PBEsol predicts that hafnium silicate (HfSiO4) (Cmmm) (under 4.5 GPa) has a cell parameter a of 6.296 Å, a lattice constant b of 6.459 Å, a lattice constant c of 2.931 Å, a density of 7.540 g/cc, a mean NN distance of 1.837 Å and a shortest bond length from Si to its first coordination sphere of 1.756 Å. When HfSiO4 (hafnon, zircon type, I41/amd) at ambient pressure is measured, the density is 7 g/cm³. PBE gives LiCoF4 (P2_1/c) (remark: not the ground state) a V/N of 11.3 Å³/atom. Experiment gives it a volume of 10.61 Å³/atom (diffraction). HSE06 predicts that an isolated sheet of BiSc3Se2Te4 has a theoretical smallest valence-to-conduction band gap at the same k-point of 1.441 eV. GW (G0W0@PBE) gives w-BN (P63mc) a theoretical smallest valence-to-conduction band gap at the same k-point of 10.36 eV. As measured, BN (hexagonal layered, P63/mmc) has a smallest direct gap of 6.36 eV (film, 300 K, photocurrent excitation spectroscopy). LDA+SOC gives Lu4PdGe8 (Pmm2) (at 5 GPa) an electronic density of states near the Fermi level (within about 0.4 eV) of 0.339 states/eV per atom. r2SCAN gives Au3Cu5In8 (P-3m1) a theoretical electronic band gap of 0.00 eV. PBE gives Sc2PbSi (Pmn21) a density of 6.120 g/cc, a mean NN distance of 2.783 Å, a cell parameter a of 3.869 Å, a lattice constant b of 7.915 Å, a lattice constant c of 5.763 Å and an average distance from the Sc site to the atoms in its nearest-neighbour shell of 2.879 Å. PBE gives Cs2TeSe2 (Cmc2_1) a cell parameter a of 8.202 Å, a lattice constant b of 11.88 Å, a lattice constant c of 8.456 Å, a density of 4.446 g/cc, a mean NN distance of 3.031 Å and a shortest bond length from Cs to its first coordination sphere of 3.679 Å. MACE-MPA-0 (machine-learned potential) gives In3Ag5O4 (C2/m) a V/N of 19.6 Å³/atom. PBEsol predicts that EuCd (R-3m) (on the lattice of CaCd) has a mean NN distance of 3.254 Å and a mean bond length between the Eu site and its 6 nearest neighbours of 3.254 Å. r2SCAN predicts that LaAlGa2O6 (R3) has a hole effective mass mh* harmonically averaged over directions of 1.931 m_e. LDA gives α-germanium telluride (under uniaxial strain of +1.5% in the [11-20] direction) an energy relative to the unstrained structure of 1.450 meV/atom and a σ (uniaxial, tension positive) of 1.200 GPa.